Computed values

Formula; Symmetry; experimental value; Theory; V/N [Å3/atom]
As3Ga2In2Sb; Pmm2; -; DFT (r2SCAN); 27.1
CoNiSi2; Pmc21; -; DFT (PBE); 12.0
BaSrSi4; C2221; -; DFT (PBE); 24.5
GeHgSe2; Pmn21; -; DFT (PBEsol); 23.4
Mg; Im-3m; Mg (P63/mmc): volume 23.79 Å³/atom (diffraction); PET-OMAD-S (machine-learned potential); 22.4
Rh2O3(II)-type Ga2O3; -; Ga2O3 (C2/m): volume 10.44 Å³/atom (273 K, diffraction); SevenNet-0 (machine-learned potential); 9.8
AgAuSSe; R3m; -; PET-OMat-S (machine-learned potential); 24.7
Pd4SiGe3; P21/m; -; DFT (PBEsol); 15.5
BN; P-6m2; BN (F-43m): volume 5.91 Å³/atom (diffraction); r2SCAN+rVV10; 8.8
BaClF2IPb; Pm; -; SevenNet-l3i5+D3(BJ) (machine-learned potential); 25.3
Ti2BC; P21/m; -; DFT (PBEsol); 10.3
GeN4Sn2; P21/m; -; DFT (r2SCAN); 15.2